DFT results

Ti-Ru-Co-Al compound Ti3Ru2CoAl3 (space group No. 189)
functional: DFT-r2SCAN
electronic DOS in a window of about ±0.2 eV centered on the Fermi energy: 0.642 states/eV per atom

hexagonal InGaO3 (space group P63/mmc), -1.5% uniaxial strain along [11-20]
functional: DFT (LDA)
atomic volume: 11.4 A^3/atom
lab value: unstrained InGaO3 (P63/mmc): volume = 11.42 Å³/atom (diffraction)

cubic GaSb
functional: DFT-PBEsol
average lattice thermal conductivity at 300 K: 31.67 W m⁻¹ K⁻¹
average lattice thermal conductivity of the isotopically pure crystal at 300 K: 32.52 W m⁻¹ K⁻¹
lab value: thermal conductivity = 40 W/(m K) (300 K)

Hf-Ag-Sn compound HfAgSn2 (space group No. 123)
functional: DFT-HSE06
calculated energy gap: 0.00 eV

Al1 Ba1 Ge1 Zn2 (space group No. 107)
functional: SevenNet-0 (machine-learned potential)
remark: doubtful: it relaxed to a cell whose proportions differ from the given one's by over 8%
C44: 13.69 GPa
ν_VRH: 0.362
longitudinal sound velocity vl (polycrystalline): 3.343 km/s
shear sound speed (polycrystalline): 1.553 km/s
Debye characteristic temperature from elastic data: 183.8 K

lanthanum ruthenium carbide La2RuC (space group No. 71)
functional: DFT-HSE06
calculated energy gap: 0.00 eV

H1 Se2 Ta1 (space group No. 160)
functional: rev-vdW-DF2
average electron effective mass: 0.56 mₑ

SnCu (space group P6/mmm)
functional: DFT-HSE06
remark: doubtful: it includes the strain energy of another functional's geometry
formation energy per atom: 0.06 eV/atom

Cl5 F3 Pd2 (space group No. 8), -3.6% biaxial (001) strain at constant perpendicular cell length
functional: DFT-r2SCAN
mean distance to the closest neighbouring atom: 2.098 Å
shortest bond length from Pd to its first coordination sphere: 1.869 Å
maximum first-shell bond length around palladium: 2.406 Å

Nb-Co-Al compound NbCo4Al5 (space group No. 123)
functional: MACE-MPA-0 (machine-learned potential)
formation energy per atom: -0.55 eV/atom

CsCl-type CoSi (space group Pm-3m), +1% uniaxial strain along [001], other dimensions held
functional: PBEsol+SOC
net magnetic moment μ: 0.25 Bohr magnetons per atom

chalcopyrite ZnSiN2, biaxially strained by +2.4% in the (001) plane
functional: BEEF-vdW
calculated energy gap: 2.96 eV